Formula & Space group & System & Method & Remark & Result & measured \\
\hline
orthorhombic aluminum molybdate (Al₂Mo₃O₁₂) & #60 & - & DFT-r2SCAN & - & ρ 3.42 g/cm^3; energy relative to competing phases -28 meV per atom; cohesion energy 5.88 eV atom⁻¹ & - \\
Ba & Im-3m & no spin & r2SCAN+rVV10 & - & volume per atom 62.7 A^3/atom & Ba (Im-3m): volume = 62.50 Å³/atom (5 K, diffraction) \\
cubic Ta₃Zn₃C & #227 & (111) face & PET-MAD, on structures that it relaxed and DFT didn't & on the Zn side of (111), next to Ta & ΔE‡(H₂O* dissociation, MLIP//MLIP) 0.55 eV; transition-state energy for H₂O dissociation (MLIP energies and geometries) -0.561 eV & - \\
orthorhombic perovskite lanthanum scandate & - & - & DFT-r2SCAN & - & ρ 5.78 g/cm^3; energy relative to competing phases -62 meV per atom; cohesion energy 7.12 eV atom⁻¹ & density = 5.786 g/cm³ (perovskite, from unit-cell volume) \\
orthorhombic strontium thiogallate (SrGa₂S₄) & #66 & (011) face & r2SCAN+rVV10 & - & VBM depth below vacuum 6.67 eV & - \\
benitoite-type KCaP₃O₉ & - & - & DFT-r2SCAN & - & volume per atom 15.0 A^3/atom & volume = 14.88 Å³/atom (293 K, diffraction) \\
tetragonal Co₈Ni & #139 & - & DFT-r2SCAN & - & net magnetic moment μ 1.74 μB/atom & - \\
tetragonal SrPtGe₃ & #107 & - & DFT-r2SCAN & - & volume per atom 20.6 A^3/atom & - \\
monoclinic Cu₈Al₁₅SbO₃₂ & #12 & - & r2SCAN+U & - & volume per atom 9.6 A^3/atom & - \\
K2HgO2 & I4/mmm & - & r2SCAN+rVV10 & - & ΔHf -1.23 eV atom⁻¹ & - \\
orthorhombic Pd₃B & #62 & (001) face & RPBE & - & E_surf 1.07 J m⁻² & - \\
orthorhombic MgTa₂N₄ & #63 & temperature: 1600 & PET-MAD, by classical dynamics at 300 K & - & linear thermal expansion coefficient at 300 K from molecular dynamics with a universal interatomic potential 9.9 ppm/K & - \\
orthorhombic Zr₃CTe & #63 & - & DFT-r2SCAN & - & K0 132 GPa & - \\
cubic Zr₆Cu₇Zn₁₆ & #225 & (111) face & DFT-PBEsol & - & E_surf 1.73 J m⁻² & - \\
rhombohedral GaSiSe₃ & #148 & - & r2SCAN+rVV10 & - & net magnetic moment μ 0.00 μB/atom & - \\
orthorhombic Rb₂TaNiSe₄ & #70 & (001) face & DFT-r2SCAN & - & E_surf 0.11 J m⁻² & - \\
tetragonal Hf₂TcIn & #123 & - & r2SCAN+rVV10 & - & crystal elongation from the Wulff construction 1; Wulff shape flatness 1.26; Wulff area ratio A_{hkl}/A_total for the dominant form 25 %; area-weighted mean surface energy from the Wulff construction 2.06 J m⁻²; formation energy E_f of 5 nm NPs -0.153 eV atom⁻¹; sphericity of the equilibrium crystal shape 0.94 & - \\
monoclinic Mg₃SeS₂ & #9 & - & DFT-HSE06 & - & calculated direct band gap 4.07 eV; calculated band gap including spin-orbit coupling 4.01 eV; ρ 2.51 g/cm^3; energy relative to competing phases 21 meV per atom & - \\
brownmillerite Sr₂In₂O₅ & - & point defect Pd_In & the study of a defect (r2SCAN, against HSE06's band edges) & - & defect formation energy (DFE) with EF at the center of the band gap, under defect-favoring growth conditions 0.81 eV & - \\
orthorhombic K₂Cu₂Te₅ & #63 & - & r2SCAN+rVV10 & - & calculated band gap 0.00 eV & - \\
monoclinic SrSiN₂ & #14 & point defect Auᵢ & the study of a defect (r2SCAN, against HSE06's band edges, with one trapped carrier's self-interaction removed) & - & defect formation energy (DFE) with EF at the center of the band gap, under defect-favoring growth conditions 4.84 eV; formation energy of interstitial Au at mid-gap, referenced to elemental Au 4.47 eV & - \\
orthorhombic CdBe₂Se₃ & #43 & point defect Fᵢ & the study of a defect (r2SCAN, against HSE06's band edges, with one trapped carrier's self-interaction removed) & - & defect formation energy (DFE) with EF at the center of the band gap, under defect-favoring growth conditions 1.44 eV; interstitial E_f at EF = Eg/2 (elemental chemical potential) -2.88 eV & - \\
tetragonal ZrTaN₂ & #123 & face: (0 0 1) & a learned potential, on slabs that it relaxed and DFT didn't & - & mean surface energy γ of the equilibrium morphology (slabs relaxed by ML force field, not by DFT) 1.91 J m⁻²; relative area of the predominant {hkl} family on the equilibrium crystal shape (ECS), from MLIP-optimized slabs without DFT reoptimization 55 %; equilibrium crystal shape (ECS) flatness (slabs relaxed by ML potential, not DFT) 1; Wulff shape elongation (MLIP-relaxed slabs, no DFT relaxation) 1.05; ECS sphericity from MLFF-relaxed slabs without DFT relaxation 0.86; Wulff area fraction of {001} from slabs relaxed with a machine-learned potential and not with DFT 25.6 % & - \\
monoclinic Mg₅Ti₁₃O₃₀ & #6 & - & DFT-r2SCAN & - & modulus of rigidity (G) 76 GPa; E 201 GPa & - \\